Simulation summary

Compound & Symmetry & Case & observed & Method & Remark & Result \\
\hline
Cs2Zn3ZrF12 & R-3m & +2.4% biaxial strain in the (0001) plane & - & LDA & - & strain energy 5.935 meV atom⁻¹; mean in-plane stress σ_∥ (positive = tensile) 2.452 GPa \\
TiZr2HfO8 & Cmm2 & (001) in-plane biaxial strain of -3% & - & PBEsol & - & calculated electronic band gap 2.72 eV \\
MgZn4S4Se & R3m & - & - & MACE-MPA-0 (machine-learned potential) & - & compression modulus 64 GPa \\
4H-silicon carbide & - & under biaxial strain of -3.6% in the (0001) plane, other dimensions fixed & unstrained SiC (4H, P63mc): hole mass = 1 m_e (density-of-states) & PBEsol & - & directionally averaged hole effective mass (harmonic mean) 0.763 m₀; strain energy 54.08 meV atom⁻¹; mean in-plane stress σ_∥ (positive = tensile) -25.32 GPa \\
CuPt-ordered GaInSb2 & - & - & - & RPBE+D3 & - & volume per atom 32.8 Å³ per atom \\
Bi4O3S3 & C2 & - & - & r2SCAN+D3(BJ)-ATM & - & average electron effective mass 0.32 m₀ \\
PbZrO3 & Pnma & - & PbZrO3 (Pbam): volume = 14.27 Å³/atom (100 K, diffraction) & r2SCAN & - & volume per atom 14.1 Å³ per atom \\
Zr2GeSiO8 & I-4 & -1% biaxial strain in the (100) plane & - & PET-OMat-S+D3(BJ) (machine-learned potential) & - & strain energy 2.261 meV atom⁻¹; mean in-plane stress σ_∥ (positive = tensile) -3.618 GPa \\
LaCe2O3 & P-3m1 & - & - & PBEsol & - & compression modulus 155 GPa \\
AlScGa2O6 & R-3 & - & - & MACE-MPA-0 (machine-learned potential) & without LO-TO splitting & maximum zone-center phonon frequency (no LO-TO splitting) 654 cm-1 \\
Bi2SSeTe & - & 2D slab & - & PBE+SOC & doubtful & electron affinity (EA) 5.65 eV \\
MnFe3N & P4/mmm & - & - & MACE-MPA-0 (machine-learned potential) & - & minimum optical phonon frequency ω_min at the Γ point (imaginary modes negative) 134.4 cm-1 \\
NbGe2Sb & R3m & - & - & PBEsol & - & near-Fermi-level density of states (DOS, window half-width ≈ 0.2 eV) 0.570 states/eV per atom; average Fermi velocity 3.604 10⁵ m/s \\
Mn2Se3 & R-3 & - & - & AM05 & - & near-Fermi-level density of states (DOS, window half-width ≈ 0.2 eV) 0.644 states/eV per atom; largest on-site spin moment 2.612 μ_B \\
β-silicon nitride & - & (0001) in-plane biaxial strain of +2.4% & unstrained Si3N4 (P63/m): highest zone-centre phonon = 1047 cm⁻¹ (Raman) & PBEsol & without LO-TO splitting & maximum zone-center phonon frequency (no LO-TO splitting) 997 cm-1 \\
LiInSeTe & I212121 & - & - & AM05 & - & average electron effective mass 0.21 m₀ \\
In6PNAs4 & Pmm2 & (001) in-plane biaxial strain of +2.4% & - & PET-OMat-S (machine-learned potential) & - & strain energy 6.887 meV atom⁻¹; mean in-plane stress σ_∥ (positive = tensile) 1.669 GPa \\
Mo2W2S7Se & P3m1 & - & - & rev-vdW-DF2 & - & volume per atom 18.3 Å³ per atom \\
SnSi3O8 & C2 & - & - & LDA & - & compression modulus 27 GPa \\
CdTiO3 & R3c & - & CdTiO3 (α): formation enthalpy = -294.42 kcal/mol (298 K) & r2SCAN & doubtful: it includes the strain energy of another functional's geometry & formation energy per atom -2.54 eV per atom \\
InSbSe3 & R3m & on the lattice of BiSbSe3 & - & PBE+D3(BJ) & - & mean distance to the closest neighbouring atom 2.794 Å; ⟨d⟩ from the In site to its 6 NNs 2.831 Å \\
Sn2PbSi & P-4m2 & on the lattice of Sn2GeSi & - & r2SCAN & - & minimum optical phonon frequency ω_min at the Γ point (imaginary modes negative) -29.13 cm-1 \\
pyrochlore indium germanate & - & under 4.5 GPa pressure & In2Ge2O7 (C2/m) at ambient pressure: band gap = 4.43 eV & PBE0@PBE & - & calculated smallest direct gap 3.994 eV \\
Nb3SnPb2O9 & P-3m1 & - & - & PET-OMAD-S (machine-learned potential) & - & volume per atom 13.2 Å³ per atom \\